| Formula | Symmetry | System | Functional | Remark | VBM depth below vacuum [eV] | measured |
|---|---|---|---|---|---|---|
| orthorhombic zinc monoantimonide (100) surface | - | 9.4 Å thick film | PBE | - | 4.76 | - |
| RbInTe2 | - | thin film exposing the (101) face, thickness ≈ 8 Å, K substituted for the outermost Rb | PBEsol | - | 4.78 | - |
| CdMgS2 | P3m1 | (11-20) surface, 6.1 Å film | LDA | - | 6.49 | - |
| diamond cubic tin (001) surface | - | H-passivated thin film, t = 16.4 Å | PBEsol | - | 4.56 | - |
| cubic cadmium sulfide (110) surface | #216 | 6.2 Å thick film | PBEsol | - | 5.87 | CdS (phase not stated): ionisation energy 6.7 eV (single crystal, (110) face, 1x1 surface) |
| In2GaAl2P5 (11-20) surface | #160 | 4.0 Å thick film | LAK | - | 6.06 | - |
| ordered Sn0.5Ge0.5Se | #26 | 2D form, 1-layer slab | LDA | doubtful | 4.57 | - |
| indium sulfide (10-11) surface | #167 | 5.5 Å thick film | HSE06@PBE | - | 6.84 | - |
| Ba2CdAs2 (100) surface | #36 | 9.1 Å thick film | PBE | - | 3.39 | - |
| Al2B3P5 (010) surface | #8 | 6.8 Å thick film | LDA | - | 5.65 | - |
| Na4MgTe2Cl2 (100) surface | #139 | 11.8 Å thick film | LDA | - | 4.52 | - |
| AlNbO4 | Pbcn | (010) surface, 16.9 Å film | PBE | - | 6.77 | - |
| BiSb3Se4Te2 | - | sheet | r2SCAN+D3(BJ) | - | 5.82 | - |
| zinc blende ZnS (110) surface | #216 | 11.6 Å thick film | PBE | - | 6.08 | ionisation energy 7.5 eV ((110) face, photoemission) |
| Hf2TiS6 | #12 | 2D form, 1-layer slab | HSE06 | - | 6.73 | - |
| Cs3BrI2 (100) surface | #65 | 15.7 Å thick film | PBE0@PBE | - | 5.87 | - |